Computed values

We ran r2SCAN meta-GGA on orthorhombic Y₃Si₂ (space group No. 65) (remark: the magnetic order is undecided) and found that its largest atom-resolved magnetic moment is 0.20 μ_B, its μ0M is 0.09 T and its magnitude of the spin polarization at the Fermi level is 31 %.
When monoclinic V₃WTe₂ (space group No. 12) is calculated with GGA-PBEsol, the total magnetic moment per atom is 0.00 μB/atom.
When orthorhombic mercury(II) chromate(010) surface (space group No. 31) is calculated with r²SCAN+U, the adsorption energy E_ads of NH₃ on a surface metal or metalloid cation is -0.56 eV.
When trigonal Ba₆CaNi₂W₃O₁₈ (space group No. 164) is calculated with r2SCAN meta-GGA, the OH adsorption free energy is 0.47 eV, the overpotential for water oxidation to O₂ is 0.86 V, the free energy change from *OH to *O is 2.09 eV and the absolute deviation of the OH* → O* reaction free energy from 1.6 eV is 0.49 eV.
When tetragonal LiPa₃O₈ (space group No. 139) is calculated with r2SCAN meta-GGA, the volume is 12.6 Å3/atom.
When LaOI (space group I4/mmm) is calculated with r2SCAN meta-GGA, the volume is 31.1 Å3/atom. Measurements on LaOI (P4/nmm) find a volume of 26.12 Å³/atom (diffraction).
We ran r²SCAN+U on tetragonal Nd₂NiO₄ (space group No. 139) and found that its compression modulus is 170 GPa.
We ran a search for hops corrected in HSE06 (with a learned potential, which alone relaxed some or all structures) on orthorhombic perovskite lanthanum gallium oxide (ion: O, by: vacancy, directions: 1) and found that its V_O hopping barrier E_mig for the easiest percolating pathway at the HSE06 level is 0.36 eV.